Computed values

At the r2SCAN level, Fe2ZrLaGe2C [Cm, no. 8] shows a volume per atom of 16.8 Å^3/atom. At the r2SCAN+rVV10 level, InYK2Cl6 [R3, no. 146] shows a volume per atom of 32.2 Å^3/atom. According to r2SCAN, CaAl2Si2O7(OH)2·H2O [Pna21] has a volume per atom of 8.8 Å^3/atom. In the lab, it shows a volume of 8.84 Å³/atom (110 K, diffraction). According to r2SCAN, Ga2ZnRu2 [P4/mbm, no. 127] has a volume per atom of 14.5 Å^3/atom. According to r2SCAN, Au3PtCa3 [C2/m, no. 12] has a volume per atom of 23.6 Å^3/atom. According to r2SCAN, BaIrAs2 [Cmcm] has a volume per atom of 23.0 Å^3/atom. According to r2SCAN, Mg12Y [I4/mmm, no. 139] has a volume per atom of 23.6 Å^3/atom. According to r2SCAN+rVV10, Mn2NiTe2 [Ibam, no. 72] has a volume per atom of 20.0 Å^3/atom.